MACE-MPA-0 (machine-learned potential) predicts that Cs3Li3Sb2 (R-3m) has a compression modulus of 14 GPa. DFT-PBEsol gives ordered GaP0.4As0.4Sb0.2 (R3m) a compression modulus of 69 GPa. MACE-MPA-0 (machine-learned potential) gives IrCu2Al (F-43m) a compression modulus of 179 GPa. PET-MAD-S 1.6 (machine-learned potential) predicts that Ta2HfC2Si (I4mm) has a compression modulus of 189 GPa. DFT-PBEsol predicts that NbRu5Si4 (P4/mmm) has a compression modulus of 271 GPa. PET-OMat-S (machine-learned potential) gives GaB3P3Sb (Cm) a compression modulus of 114 GPa. PBEsol+D3(BJ) predicts that Ca3S2Te (P-3m1) has a compression modulus of 58 GPa. PET-OMat-S (machine-learned potential) gives AlNbO4 (I-4m2) a compression modulus of 170 GPa. DFT-PBEsol predicts that Co4AlSi3 (Im-3m) has a compression modulus of 229 GPa. DFT-HSE06 gives MoB2 (P63/mmc) a compression modulus of 327 GPa. Experimentally, MoB2 (R-3m) has a bulk modulus of 296 GPa (powder, synchrotron XRD in diamond anvil cell). MACE-MPA-0 (machine-learned potential) predicts that Nb5Zn (Cmmm) has a compression modulus of 163 GPa. PET-OMat-S+D3(BJ) (machine-learned potential) gives LiTiRuP (F-43m) a compression modulus of 178 GPa. PET-MAD-S 1.6 (machine-learned potential) gives Au2Ag2Al (I4/mmm) a compression modulus of 105 GPa. PET-OMAD-S (machine-learned potential) gives Cs2KInCl4 (P2/m) a compression modulus of 16 GPa. PET-OMAD-S (machine-learned potential) gives Pd6SnPb (Fm-3m) a compression modulus of 154 GPa. SevenNet-l3i5 (machine-learned potential) predicts that B2NP (R3m) (remark: doubtful: it relaxed to a cell whose proportions differ from the given one's by over 8%) has a compression modulus of 273 GPa. DFT-PBEsol gives Pd4GeSi (P4/mmm) a compression modulus of 169 GPa. PET-OMat-S (machine-learned potential) gives Sc2Ir3Ga (R-3m) a compression modulus of 181 GPa. PET-OMat-S (machine-learned potential) predicts that SrGdZn2Ga2 (P-3m1) has a compression modulus of 47 GPa. PET-OMat-S (machine-learned potential) gives Ti3RePt2 (P4/mmm) a compression modulus of 195 GPa. DFT-HSE06 predicts that Rb2AuAs (Cmcm) has a compression modulus of 18 GPa. PET-OMat-S (machine-learned potential) predicts that SrTbZn2Ga2 (P-3m1) has a compression modulus of 45 GPa. MACE-MPA-0 (machine-learned potential) predicts that MgTi5Al2 (Cmmm) has a compression modulus of 103 GPa. rVV10 gives In2PbGeTe2 (Cm) a compression modulus of 27 GPa.